First-principles data

Crystal & Symmetry & Case & Functional & Remark & Result & measured \\
\hline
Ge$_6$SSe$_2$Te$_3$ & C2/m & at 0.5 GPa & DFT-r2SCAN & - & a-axis length 21.08 Å; lattice parameter b 4.069 Å; length of lattice vector c 7.014 Å; theoretical density 5.898 g/cm³; average nearest-neighbour interatomic distance 2.811 Å; shortest bond length from Se to its first coordination sphere 2.790 Å & - \\
MgCdSi$_2$As$_4$ & I$\bar{4}$ & - & DFT-r2SCAN & - & a-axis length 5.912 Å; length of lattice vector c 10.82 Å; theoretical density 4.324 g/cm³; average nearest-neighbour interatomic distance 2.430 Å & - \\
manganese ditelluride (MnTe$_2$) & R$\bar{3}$m & -1.6% biaxial strain in the (0001) plane & rev-vdW-DF2 & - & a-axis length 3.706 Å; length of lattice vector c 37.78 Å; theoretical density 6.877 g/cm³; average nearest-neighbour interatomic distance 2.651 Å; shortest bond length from Mn to its first coordination sphere 2.647 Å; maximum distance from Mn to its first-shell neighbors 2.660 Å & unstrained MnTe2 (Pa-3): density 6.15 g/cm³ (from lattice constant) \\
Cd$_4$Zn$_2$S$_3$Te$_3$ & Cm & - & DFT-HSE06 & - & a-axis length 22.78 Å; lattice parameter b 4.254 Å; length of lattice vector c 6.926 Å; theoretical density 5.243 g/cm³; average nearest-neighbour interatomic distance 2.545 Å; conventional-cell β 90.12 deg & - \\
Hf$_2$W$_2$N$_3$ & Imm2 & -3% biaxial strain in the (010) plane & DFT-r2SCAN & - & a-axis length 4.243 Å; lattice parameter b 4.468 Å; length of lattice vector c 8.421 Å; theoretical density 15.95 g/cm³; average nearest-neighbour interatomic distance 2.109 Å; shortest bond length from W to its first coordination sphere 2.088 Å & - \\
Hf$_2$Zr$_2$S$_5$Te$_3$ & Pm & -3.6% uniaxial strain along [001] & r2SCAN+D3(BJ) & - & a-axis length 6.514 Å; lattice parameter b 3.761 Å; length of lattice vector c 12.56 Å; theoretical density 5.875 g/cm³; average nearest-neighbour interatomic distance 2.609 Å; shortest bond length from Hf to its first coordination sphere 2.501 Å & - \\
Al$_2$InGa$_5$As$_7$Sb & Pm & +0.5% uniaxial strain along [001] & DFT-r2SCAN & - & a-axis length 7.077 Å; lattice parameter b 4.084 Å; length of lattice vector c 13.68 Å; theoretical density 4.967 g/cm³; average nearest-neighbour interatomic distance 2.483 Å; shortest bond length from Ga to its first coordination sphere 2.442 Å & - \\
BClBrI & P2$_1$/m & -1% biaxial strain in the (010) plane & HSE06+D3 & - & a-axis length 6.648 Å; lattice parameter b 7.394 Å; length of lattice vector c 6.684 Å; theoretical density 2.909 g/cm³; average nearest-neighbour interatomic distance 1.866 Å; shortest bond length from Cl to its first coordination sphere 1.728 Å & - \\
Cs$_2$HgSe$_2$ & C2/m & - & DFT-PBEsol & - & a-axis length 15.89 Å; lattice parameter b 5.614 Å; length of lattice vector c 4.719 Å; theoretical density 4.928 g/cm³; average nearest-neighbour interatomic distance 2.925 Å; conventional-cell β 92.04 deg & - \\
chromium ditelluride (CrTe$_2$) & Pnnm & +1% biaxial strain in the (001) plane & DFT-PBEsol & not the ground state & a-axis length 5.591 Å; lattice parameter b 6.580 Å; length of lattice vector c 3.814 Å; theoretical density 7.271 g/cm³; average nearest-neighbour interatomic distance 2.644 Å; shortest bond length from Cr to its first coordination sphere 2.644 Å & - \\
C$_6$H$_6$B$_2$F$_2$O$_4$ & P$\bar{1}$ & - & HSE06+D3 & - & a-axis length 4.937 Å; lattice parameter b 5.323 Å; length of lattice vector c 7.389 Å; theoretical density 1.785 g/cm³; average nearest-neighbour interatomic distance 1.153 Å & a = 4.984, b = 5.257, c = 7.423 Å (100 K, X-ray diffraction, on the paper's own axes) \\
Al$_4$As$_3$Sb & R3m & -2% uniaxial strain along [0001] & DFT-HSE06 & - & a-axis length 4.116 Å; length of lattice vector c 39.45 Å; theoretical density 3.911 g/cm³; average nearest-neighbour interatomic distance 2.460 Å; shortest bond length from As to its first coordination sphere 2.433 Å; maximum distance from As to its first-shell neighbors 2.490 Å & - \\